DFT results

[PBEsol] LuAu3, (100) film, about 7 Å thick, with Ag for the outermost Au: density of states within about 0.2 eV of the Fermi energy = 0.370 states/eV per atom
[HSE06+D3] HfSe2I2 in P-1, no. 2: density = 5.996 g cm⁻³, nearest-neighbor distance averaged over all atoms = 2.637 Å, unit cell dimension a = 7.259 Å, length of lattice vector b = 7.289 Å, length of lattice vector c = 7.958 Å, average distance d_avg from Hf to the 9 nearest atoms = 2.908 Å
[PBEsol] SrY3Zn4 in P4/mmm, no. 123, neutral Sr on the Y site (site 1 of 3), 32-atom cell, from the pure elements: ΔE_f = 0.56 eV
[r2SCAN+rVV10] V3Cu2 in I4/mmm, no. 139, Zn-for-Cu substitution, 1 in 10: density of states within about 0.4 eV of the Fermi energy = 0.709 states/eV per atom
[PET-MAD-S 1.6 (machine-learned potential)] CaCuSb in P6_3/mmc, no. 194, Bi-for-Ca substitution, 1 in 8: energy of substitution = 3.51 eV
[HISS] Pd2Se3, sheet: conduction band minimum below the vacuum level = 4.30 eV
[HSE06] GeO2 in C2/m, no. 12, (0 0 1) face, 10.5 Å film: theoretical lowest direct bandgap = 4.675 eV [experiment: bulk GeO2 (rutile, P42/mnm): band gap = 4.68 eV (10 K, optical absorption)]
[r²SCAN] Zn3S2Te in R3m, no. 160, Mg-for-Zn substitution (next to 3 S and 1 Te), 1 in 12: theoretical largest E_g near the Fermi energy = 0.929 eV, theoretical gap between the highest occupied and lowest unoccupied levels = 0.929 eV